DFT (LDA) predicts that HgGa5 in P-6m2 has an energy of formation of 0.1 eV per atom.
PET-OMat-S (machine-learned potential) predicts that WPI in P6̄m2, No. 187 (remark: doubtful: it includes the strain energy of another functional's geometry) has an energy of formation of 0.4 eV per atom.
r²SCAN+rVV10 predicts that B2NP in P-6m2 has an energy of formation of 0.1 eV per atom.
DFT (r2SCAN) gives WGe₂SiO₈ in C2/m, No. 12 an energy of formation of -2.0 eV per atom.
PET-MAD-S 1.6 (machine-learned potential) gives InGaSe₃ in Cm, No. 8 (remark: doubtful: it relaxed to a cell whose proportions differ from the given one's by over 8%) an energy of formation of -0.6 eV per atom.
DFT (PBE) gives Ca₂SnZrO₆ in Fm3̄m, No. 225 an energy of formation of -2.6 eV per atom.
PBE+D3(BJ) gives Mo₂Se₃Te in P3m1, No. 156 an energy of formation of -0.6 eV per atom.
DFT (PBE) gives Nb₃Ir in Pm3̄n, No. 223 an energy of formation of -0.4 eV per atom.
DFT (PBEsol) predicts that AlSb in Cm (started as P1) has an energy of formation of 0.1 eV per atom. In experiments on AlSb (F-43m), the formation enthalpy is -50.4 kJ/mol, or -0.261 eV per atom.
r²SCAN+SOC predicts that Sr₂SnGeF₈ in P4mm, No. 99 (remark: doubtful: it includes the strain energy of another functional's geometry) has an energy of formation of -3.2 eV per atom.
DFT (PBE) predicts that RbScPBr in R3m has an energy of formation of -1.3 eV per atom.
DFT (PBEsol) gives TaSbO in P2₁/c, No. 14 an energy of formation of -1.0 eV per atom.